compound  symmetry  system  theory  remark  result  experimental value
LaAg  Pm-3m  -  DFT-PBEsol  -  density of electronic states g(E) within roughly 0.2 eV on either side of the Fermi level 1.061 states/eV per atom; Fermi-surface average of vF 4.704 10⁵ m/s; shear modulus (VRH average) 14.07 GPa; Young's modulus (Voigt–Reuss–Hill average) 39.07 GPa; elastic constant C11 66.81 GPa; elastic constant C12 54.25 GPa  C11 = 60.3 GPa (270 K, elastic constant measurement), C12 = 43.2 GPa (270 K, elastic constant measurement)
Ti5C2N3  I4/mmm  +0.5% biaxial strain in the (110) plane  optB86b-vdW  -  density of electronic states g(E) within roughly 0.2 eV on either side of the Fermi level 0.343 states/eV per atom  -
RhCo  P-6m2  +2.4% biaxial strain in the (10-10) plane, other dimensions held  vdW-DF  -  density of electronic states g(E) within roughly 0.2 eV on either side of the Fermi level 1.133 states/eV per atom; Fermi-surface average of vF 3.563 10⁵ m/s; near-EF spin polarization -43.42 %; maximum site-projected spin moment 1.961 μ_B; strain energy per atom 20.05 meV atom⁻¹; mean biaxial stress (tension positive) 9.354 GPa  -
NbMoS4  -  atomically thin sheet, +1.5% uniaxial strain in its plane, at right angles to a shortest lattice vector, other dimensions held  DFT (r2SCAN)  -  density of electronic states g(E) within roughly 0.2 eV on either side of the Fermi level 0.425 states/eV per atom  -
stannite Cu2FeSnS4  -  +3% uniaxial strain along [110]  DFT-PBE  -  density of electronic states g(E) within roughly 0.2 eV on either side of the Fermi level 0.329 states/eV per atom; near-EF spin polarization -61.17 %; maximum site-projected spin moment 3.062 μ_B; strain energy per atom 4.124 meV atom⁻¹; uniaxial tensile stress (negative in compression) 2.275 GPa  -
Ni3In2S2  R-3m, No. 166  -  DFT-PBEsol  -  density of electronic states g(E) within roughly 0.2 eV on either side of the Fermi level 0.467 states/eV per atom  -
SnGeCO  P3m1, No. 156  -  DFT-PBEsol  doubtful  density of electronic states g(E) within roughly 0.2 eV on either side of the Fermi level 0.069 states/eV per atom  -
ZrNb3C2N2  Pm, No. 6  on the lattice of TaNb3C2N2  DFT (r2SCAN)  -  density of electronic states g(E) within roughly 0.2 eV on either side of the Fermi level 0.496 states/eV per atom  -
NiAl  R-3m, No. 166  +4.5% biaxial strain in the (0001) plane, other dimensions held  DFT-PBE  -  density of electronic states g(E) within roughly 0.2 eV on either side of the Fermi level 0.428 states/eV per atom; Fermi-surface average of vF 6.204 10⁵ m/s; strain energy per atom 46.45 meV atom⁻¹; mean biaxial stress (tension positive) 11.37 GPa  -
VZr2S2Se4  C2/m, No. 12  -  DFT-PBEsol  -  density of electronic states g(E) within roughly 0.2 eV on either side of the Fermi level 0.546 states/eV per atom; near-EF spin polarization 74.91 %; maximum site-projected spin moment 1.124 μ_B  -
Mn2Fe2PtNi5  P4mm, No. 99  +1% uniaxial strain along [001], other dimensions held  DFT-PBEsol  -  density of electronic states g(E) within roughly 0.2 eV on either side of the Fermi level 1.001 states/eV per atom; near-EF spin polarization -45.58 %; maximum site-projected spin moment 3.389 μ_B  -
TaAl  P4/mmm  -  DFT-PBE  doubtful  density of electronic states g(E) within roughly 0.2 eV on either side of the Fermi level 0.355 states/eV per atom  -
GeVCSn  P3m1, No. 156  -  DFT (r2SCAN)  -  density of electronic states g(E) within roughly 0.2 eV on either side of the Fermi level 0.475 states/eV per atom  -
omega-Zr  P6/mmm  -  DFT-PBEsol  -  density of electronic states g(E) within roughly 0.2 eV on either side of the Fermi level 0.953 states/eV per atom; Fermi-surface average of vF 3.347 10⁵ m/s  -
TaWS4  -  sheet  DFT-PBEsol  -  density of electronic states g(E) within roughly 0.2 eV on either side of the Fermi level 0.413 states/eV per atom  -
Hf4NbN5  I4/mmm, No. 139  -  BLYP  -  density of electronic states g(E) within roughly 0.2 eV on either side of the Fermi level 0.295 states/eV per atom  -